DFT results

[PBE+rVV10L] hexagonal NbSSe (P6₃mc, No. 186), freestanding sheet, number of layers: 1 (remark: doubtful): work function = 5.63 eV
[GGA-PBE] rhombohedral Nb₂CN(112̄0) slab (R3̄m, No. 166), 7.9 Å thick: work function = 3.71 eV
[GGA-PBEsol] monoclinic Ni₃Pd₂(001) slab (C2/m, No. 12), 5.5 Å thick: work function = 4.52 eV
[GGA-PBEsol] WNi4 (I4/m), (110) surface, 12.0 Å film: work function = 4.60 eV
[rSCAN] gallium-I(001) slab, 6.7 Å thick: work function = 4.38 eV [expt.: Ga (Cmce): work function = 4.2 eV]
[GGA-PBEsol] Ni2Cu3, (001) film, about 12 Å thick ({110} on the underlying cubic axes), with Ag for the outermost Cu: work function = 4.60 eV
[GGA-PBE] orthorhombic NiPtGe₂(010) slab (Pmc2₁, No. 26), 12.1 Å thick: work function = 4.68 eV
[GGA-PBE] hexagonal SnMn₃(0001) slab (P6₃/mmc, No. 194), 8.6 Å thick: work function = 4.39 eV
[GGA-PBEsol] cubic AlCuRu(110) slab (F4̄3m, No. 216), 9.9 Å thick: work function = 3.79 eV
[GGA-PBE] tetragonal ZrSiS (zirconium silicon sulfide) (P4/nmm, No. 129), (100) facet, 8.9 Å thick: work function = 4.46 eV
[GGA-PBE] hexagonal Pt₂Si₃(0001) slab (P6₃/mmc, No. 194), 18.0 Å thick: work function = 4.29 eV
[vdW-DF2] L12 Au₃Pd(111) slab, 4.7 Å thick: work function = 5.65 eV
[GGA-PBE] Cr2AsSb (P-6m2), (11-20) surface, 5.7 Å film: work function = 4.53 eV
[GGA-PBEsol] orthorhombic MoVTi₂N₂(100) slab (Imm2, No. 44), 4.0 Å thick: work function = 3.57 eV
[r2SCAN meta-GGA] Hf₃S₂Se₂Te₂, point defect Bi_Te in a sheet, 1 out of 6 (remark: doubtful): work function = 5.23 eV
[r2SCAN meta-GGA] C49 titanium disilicide(100) slab (Cmcm, No. 63), 8.9 Å thick: work function = 4.57 eV [expt.: TiSi2 (Fddd): work function = 3.95 eV]
[rev-vdW-DF2] monoclinic ordered TiGe₀.₅Si₁.₅(001) slab (P2/c, No. 13), 6.4 Å thick: work function = 4.17 eV
[GGA-PBE] orthorhombic ordered Hf₀.₅Ti₁.₅N(010) slab (Amm2, No. 38), 7.0 Å thick: work function = 3.57 eV
[PBE+D3(BJ)] 1T-vanadium ditelluride, freestanding sheet, 2-layer stack: work function = 4.58 eV [expt.: VTe2 (P-3m1): work function = 4.7 eV (film, 1 layer, (001) face, 300 K, synchrotron photoemission)]
[GGA-PBEsol] orthorhombic Mo₂W₂Nb(010) slab (Fmmm, No. 69), 6.7 Å thick: work function = 4.71 eV
[r2SCAN meta-GGA] VCo2Al (Fm-3m), (110) surface, 6.0 Å film (remark: doubtful): work function = 4.73 eV
[vdW-DF-cx] orthorhombic NbTaCTe(100) slab (Imm2, No. 44), 4.8 Å thick: work function = 3.96 eV
[GGA-PBEsol] B2 ZnTi(110) slab (Pm3̄m, No. 221), 11.0 Å thick: work function = 4.32 eV
[vdW-DF-C09] NbP (I41md), (110) surface, 5.9 Å film: work function = 3.83 eV
[GGA-PBE] hexagonal FeSb (iron monoantimonide) (P6₃/mmc, No. 194), (101̄0) facet, 10.3 Å thick: work function = 4.39 eV
[DFT-LDA] RuWO₄, (100)-oriented slab, thickness ≈ 10 Å, indexed as {110} in the underlying tetragonal cell, Se substituted for the outermost O: work function = 4.93 eV
[GGA-PBEsol] RhGe (Pnma), (001) surface, 9.7 Å film: work function = 4.61 eV
[GGA-PBEsol] rhombohedral MgSiN₂ (magnesium silicon nitride) (R3̄m, No. 166), (101̄0) facet, 4.9 Å thick: work function = 2.88 eV
[DFT-LDA] cubic Mn (manganese) (Fm3̄m, No. 225), (001) facet, 13.8 Å thick (remark: doubtful): work function = 4.99 eV [expt.: Mn (I-43m): work function = 3.9 eV]
[DFT-LDA] CuY, (110)-oriented slab, about 7 Å thick, with scandium in place of the outermost yttrium: work function = 3.67 eV
[r2SCAN+rVV10] CuAu-type BiNa(101) slab, 11.3 Å thick: work function = 3.51 eV
[DFT-LDA] TiSnSe4 (C2/m), sheet, 2 layers: work function = 5.94 eV